Simulation summary

Compound  Symmetry  Case  Theory  Remark  Computed bandgap [eV]  lab value
rock-salt RbF  Fm-3m  (001) surface, 17.2 Å film  HSE06@PBE  -  6.80  bulk RbF (NaCl structure, Fm-3m): band gap = 10.3 eV
orthorhombic TiC2O6  C222  -  HSE06  -  4.24  -
rock-salt AgCl(001) slab  Fm-3m  16.8 Å thick layer  PBE  -  1.00  bulk AgCl (rock-salt, Fm-3m): band gap = 3.2 eV (300 K, indirect)
SnHfS3  Pnma  (010) surface, 5.5 Å film  HSE06@PBE  -  2.46  -
trigonal Ge3SSeTe(11-20) slab  P3m1  5.9 Å thick layer  r²SCAN  -  1.02  -
CuAu-ordered AgInSe2  -  -  r2SCANh  -  0.68  AgInSe2 (chalcopyrite, I-42d): band gap = 1.24 eV
stishovite (SiO2)  -  -  HSE06  -  7.62  optical gap = 8.75 eV (single crystal, 290 K, optical absorption threshold)
B1 LiBr(001) slab  -  16.5 Å thick layer  WC  -  4.83  bulk LiBr (Fm-3m): optical gap = 7.2 eV (lowest absorption peak)
KSbO3  R-3  -  PBE0  -  5.39  -
karrooite (MgTi2O5)  Cmcm  (001) surface plane, 15.2 Å thick layer  RPBE  -  2.05  bulk MgTi2O5 (pseudobrookite, Cmcm): band gap = 3.4 eV
trigonal indium gallium phosphide InGaP2  P3m1  -  HSE06@PBE  -  1.40  InGaP2 (phase not stated): band gap = 1.83 eV (p-type layer in tandem cell)
W2Mo2Se6TeS  -  2D slab  HSE06  -  1.87  -
rhombohedral copper indium aluminum oxide Cu2InAlO4  R-3m  -  r²SCAN  -  1.08  -
monoclinic AgBP2S6  C2  2D slab, 1 layer thick  HSE06@PBE  -  2.29  -
orthorhombic AgGaSeS  I212121  -  WC  -  0.60  AgGaSeS (alloy, I-42d): band gap = 2.33 eV (nanostructure, UV-vis absorption edge extrapolation)
zinc telluride ZnTe  -  (10-10)-cut slab, roughly 11 Å in thickness, outermost Te sites occupied by Se  PBE  -  1.40  -
trigonal nickel aluminum germanide Ni9Al2Ge(0001) slab  P-3m1  18.3 Å thick layer  r²SCAN  -  0.00  -
orthorhombic hafnium lead silicide Hf2PbSi(100) slab  Pmn21  5.9 Å thick layer  HSE06  -  0.00  -
aluminum nitride AlN  -  (10-10) surface plane, 5.4 Å thick layer  PBEsol+D3(BJ)  -  2.58  bulk AlN (2H, P63mc): band gap = 6.2 eV (direct)
Co  -  (111)-cut slab, roughly 8 Å in thickness, outermost Co sites occupied by Ni  LDA  -  0.00  -
monoclinic Bi2InSbTe6  Cm  2D slab, 1 layer thick  HSE06  -  0.99  -
orthorhombic SnSe  Pnma  2D slab, 3-layer-thick film  HSE06@PBE  doubtful: the step to a band edge, which was taken from another method's bands, may not hold here  1.17  SnSe (alpha phase, Pnma): band gap = 1.4 eV (few layers, film, 6 layers, 4.2 K, scanning tunneling spectroscopy)
RbSn4P3O12  F-43c  -  HSE06  -  4.90  -
tetragonal tantalum nitride Ta4N5(001) slab  I4/m  8.6 Å thick layer  PBE  -  0.00  -